Simulation summary

Within PBE0, zinc-blende CdS (F-43m, cubic) is found to have an effective isotropic shear modulus μ of 18.7 GPa, a Young's modulus (isotropic average) of 50.8 GPa, a ν_iso of 0.359, a C11 of 74.1 GPa, a C12 of 53.0 GPa and a C13 of 53.0 GPa. When CdS (hexagonal, P63mc) is measured, the shear modulus is 15 GPa (polycrystal, 293 K), the Young's modulus is 42 GPa (293 K, polycrystal average from single-crystal data) and the Poisson's ratio is 0.38 (polycrystal, 293 K).
Within LDA, NaTl-type InLi is found to have an atomic volume of 18.5 Å³/atom. Experiment gives it a volume of 19.53 Å³/atom (diffraction).
Rb3Ti3O20P5 (Pca21, orthorhombic) was studied in vdW-DF3-opt2, where its formation energy equals -2.68 eV per atom.
Within PBE, TbB4 (P4/mbm, tetragonal) is found to have a C33 of 434 GPa, a C44 of 112 GPa and a C66 of 132 GPa.